r2SCAN predicts that RhPt2Ge2 [P-3m1] has a density of states within about 0.2 eV of the Fermi level of 0.520 states/eV per atom.
PBEsol gives orthorhombic OS8W3 [Cmmm, #65] (remark: without LO-TO splitting) a top optical phonon of 526 cm⁻¹.
PBEsol gives TiCu2Zn [Fm-3m] a density of states within about 0.2 eV of the Fermi level of 0.413 states/eV per atom, a mean Fermi velocity of 4.409 10⁵ m/s, a shear modulus (Hill average) of 58.38 GPa, a Young's modulus (Hill average) of 154.8 GPa, an elastic constant C11 of 178.0 GPa and an elastic constant C12 of 132.9 GPa.
PBEsol+DMFT gives D019 Co3W (ε_[0001] = -1%, uniaxial) a largest lasting moment of a d shell in the paramagnet of 0.224 μB, a largest instantaneous moment of a d shell of 1.460 μB and a mass enhancement of the quasiparticles of 1.503.
r2SCAN+SOC predicts that orthorhombic BiCoS [Pmn21, #31] ((010) biaxial strain, ε_∥ = +2.25%, ε_⊥ = 0) has a computed band gap of 0.0 eV.
BEEF-vdW gives Cu2MnZrS4 [Fmm2] a largest spin moment on one atom of 4.173 μB.
PET-OMAD-S+D3(BJ) (machine-learned potential) predicts that beta-dialuminium titanium pentaoxide (ε_[001] = -2%, uniaxial) has an energy relative to the unstrained cell of 3.364 meV/atom and a uniaxial stress, positive in tension of -5.506 GPa.
PBEsol+SOC gives MoMn2Pt [P4/mmm] (remark: doubtful) a density of states within about 0.2 eV of the Fermi level of 0.838 states/eV per atom, a largest spin moment on one atom of 1.215 μB and a largest orbital moment on one atom, in size of 0.011 μB.
vdW-DF3-opt2 gives rhombohedral CdGe2O6Sn [R3, #146] (remark: doubtful: it relaxed to a cell whose proportions differ from the given one's by over 8%) a volume of 13 Å³ per atom.
mBEEF gives rhombohedral Ga3Hf2W [R-3m, #166] a volume of 17 Å³ per atom.
r2SCAN predicts that tetragonal InNSc2Zn [P4/mmm, #123] (remark: doubtful) has a Drude plasma energy (mean over directions) of 3.038 eV, a Drude plasma energy (along c) of 2.908 eV and a resistivity times mean free path, ρλ (along c) of 33.64 10⁻¹⁶ Ω m².
MACE-MPA-0 (machine-learned potential) predicts that tetragonal STeZn2 [I-42d, #122] has an energy of formation of -0.6 eV per atom.
r2SCAN+D3(BJ) predicts that trigonal NbPt2S5Se [P3m1, #156] has a computed band gap of 0.0 eV.
HSE06 gives cubic calcium pyrotantalate [Fd-3m, #227] (ε_[111] = -4.5%, uniaxial) a volume of 13 Å³ per atom. In experiments on unstrained Ca2Ta2O7 (Fd-3m), the volume is 12.67 Å³/atom (diffraction).
PBEsol gives rhombohedral Be3CdS7Zn3 [R3m, #160] a lowest optical phonon at the zone centre (negative if imaginary) of 35.48 cm⁻¹, a mean electronic relative permittivity of 5.859, a mean lattice thermal conductivity at 300 K of 11.98 W/(m K), a lattice thermal conductivity across the c axis at 300 K of 14.54 W/(m K), a lattice thermal conductivity along the c axis at 300 K of 6.866 W/(m K) and a mean lattice thermal conductivity at 300 K with a single isotope of each element of 12.61 W/(m K).
PET-OMat-S (machine-learned potential) gives trigonal BaSn2Te3 [P-3m1, #164] an elastic constant C44 of 31.98 GPa, a Poisson's ratio (Hill average) of 0.262, a longitudinal speed of sound in a polycrystal of 3.265 km/s, a transverse speed of sound in a polycrystal of 1.853 km/s and an elastic Debye temperature of 184.4 K.
r2SCAN gives orthorhombic GaGeLaY [Amm2, #38] a resistivity at 300 K of 72 μΩ cm.
LDA gives Ni2Sn [Fd-3m] a shear modulus (Hill average) of 39.31 GPa, a Young's modulus (Hill average) of 109.4 GPa, an elastic constant C11 of 189.6 GPa, an elastic constant C12 of 157.2 GPa, an elastic constant C44 of 70.10 GPa and a Poisson's ratio (Hill average) of 0.392.
r2SCAN predicts that orthorhombic K2PdSe2 [Cmc21, #36] has a computed smallest direct gap of 1.532 eV.
PBEsol gives Cd2HfSnO6 [R3] (-3% biaxial strain in the (0001) plane) a lowest optical phonon at the zone centre (negative if imaginary) of 88.34 cm⁻¹, a mean electronic relative permittivity of 4.875, a long-wavelength refractive index (mean over directions) of 2.208 and a birefringence (extraordinary less ordinary index) of -0.010.
PET-MAD-S 1.6 (machine-learned potential) gives orthorhombic AuW5 [Cmmm, #65] a lowest optical phonon at the zone centre (negative if imaginary) of 28.91 cm⁻¹.
PET-OMAD-S (machine-learned potential) gives rhombohedral As2In5N2Sb [R3m, #160] an elastic constant C44 of 15.44 GPa, a Poisson's ratio (Hill average) of 0.364, a longitudinal speed of sound in a polycrystal of 3.756 km/s, a transverse speed of sound in a polycrystal of 1.738 km/s and an elastic Debye temperature of 203.1 K.
GFN1-xTB (tight binding) gives orthorhombic AsIn3P2 [Imm2, #44] (remark: without LO-TO splitting) a top optical phonon of 340 cm⁻¹.
PBEsol gives tetragonal As5Ga2In3 [I-4m2, #119] (same cell size and shape as In3Ga2P5) a computed band gap of 0.4 eV.
LDA gives trigonal LiPSn [P3m1, #156] a computed smallest direct gap of 1.674 eV.
HSE06 predicts that tetragonal Ag2YZn2 [I4/mmm, #139] (-2.4% biaxial strain parallel to (110)) has a volume of 19 Å³ per atom.
PBEsol gives RbScMnCl6 [P312] (remark: doubtful) a hole mass (harmonic mean over directions) of 5.443 m_e.
BEEF-vdW predicts that AlSn3Cu2 [Fmm2] (-2.4% uniaxial strain along [010]) has a computed band gap of 0.0 eV.
r2SCAN predicts that wurtzite cadmium monoxide has a density of 6.473 g/cm³, a mean distance to the nearest neighbour of 2.200 Å, a lattice constant a of 3.666 Å, a lattice constant c of 5.660 Å and a shortest distance from Cd to another atom of 2.200 Å. When CdO (halite structure, Fm-3m) is measured, the density is 8.24 g/cm³ (calculated from X-ray cell).
PBEsol predicts that monoclinic B4C4CdMg [P2/m, #10] (remark: doubtful: the cell and its end members may not have kept one structure) has an energy of mixing from MgB2C2 and CdB2C2 in the Pnnm structure of 7.388 meV/atom.
PBEsol predicts that trigonal GaHRbSb [P3m1, #156] has a volume of 26 Å³ per atom.
PBEsol predicts that orthorhombic CdHg2STe3Zn [Amm2, #38] has a transverse speed of sound in a polycrystal of 1.541 km/s and an elastic Debye temperature of 165.5 K.